Compound & Space group & Case & Functional & Remark & Result & experiment \\
\hline
(110) NbC surface & F-43m, No. 216 & thickness t = 8.6 Å & DFT-PBE & - & density of electronic states g(E) within roughly 0.2 eV on either side of the Fermi level 0.402 states/eV per atom & - \\
antifluorite Li$_2$Se & Fm-3m, No. 225 & - & PET-OMAD-S (machine-learned potential) & - & mean atomic volume 17.5 Å3/atom & volume = 18.05 Å³/atom (diffraction) \\
(11-20) AlBNP surface & P3m1, No. 156 & thickness t = 11.1 Å & DFT-PBE & - & avg. NN distance r$_{NN}$ 1.730 angstrom; vertical distance between the film's topmost and bottommost nuclei 10.04 angstrom; closest atom–atom distance 1.415 angstrom & - \\
(11-20) ordered W$_{0.5}$Mo$_{0.5}$N surface & P3m1, No. 156 & thickness t = 8.7 Å & DFT (r2SCAN) & - & surface energy per unit area 1.29 J/m2 & - \\
Ge2Sc2Te5 & P-3m1 & Zn substituting for Sc, 1 in 8 & optB88-vdW & doubtful: it includes the strain energy of another functional's geometry & substitution energy E$_{sub}$ 2.81 eV & - \\
PdNb2S6 & C2/m & sheet, 2 layers & DFT (LDA) & - & density of electronic states g(E) within roughly 0.2 eV on either side of the Fermi level 0.170 states/eV per atom & - \\
RbO & Immm, No. 71 & - & DFT (r2SCAN) & - & mean atomic volume 22.2 Å3/atom & - \\
ordered Al$_{0.75}$In$_{0.25}$As & P-43m, No. 215 & - & DFT-PBEsol & - & mean atomic volume 24.0 Å3/atom & - \\
3R-CuInO$_2$ & - & neutral indium on the copper site (InCu), periodic cell with 28 atoms & HSE03 & - & computed largest E$_g$ near the Fermi energy 0.765 eV; computed energy of the lowest unoccupied state relative to the highest occupied state 0.765 eV & - \\
AuGaTe$_2$ & Cm, No. 8 & - & DFT-PBEsol & - & mean atomic volume 30.2 Å3/atom & - \\
W2MoNbS8 & P-6m2 & Fe substituting for W, 1 in 6 & PBE+D3(BJ) & - & a-axis lattice constant 3.185 angstrom; unit-cell edge length c 23.85 angstrom; average distance from the impurity site to the 6 nearest atoms 2.323 angstrom; relative variation of the volume per atom -0.947 % & - \\
W$_2$MoReS$_8$ & Pmm2, No. 25 & - & rev-vdW-DF2 & - & density of electronic states g(E) within roughly 0.4 eV on either side of the Fermi level 0.245 states/eV per atom & - \\
(110) CoNiSi$_2$ surface & Pmm2, No. 25 & thickness t = 6.5 Å & DFT-PBEsol & - & work function φ 4.91 eV & - \\
ordered W$_{0.5}$Mo$_{0.5}$SeTe & P3m1, No. 156 & bismuth dopant on a selenium site (BiSe) (site 1 of 4), substituted fraction x = 1/16 & RPBE & doubtful: the moment doesn't fit the electron count, so bands are partly filled on this k-mesh & cell spin magnetic moment 0.619 μB; maximum spin magnetic moment on a single atom 0.157 μB & - \\
Tl$_2$SnCl$_6$ & Fm-3m, No. 225 & - & PET-OMAD-S (machine-learned potential) & - & mean atomic volume 26.8 Å3/atom & volume = 27.53 Å³/atom (diffraction) \\
ScZr2CN2 & P3m1 & - & DFT (LDA) & - & density of electronic states g(E) within roughly 0.4 eV on either side of the Fermi level 0.201 states/eV per atom & - \\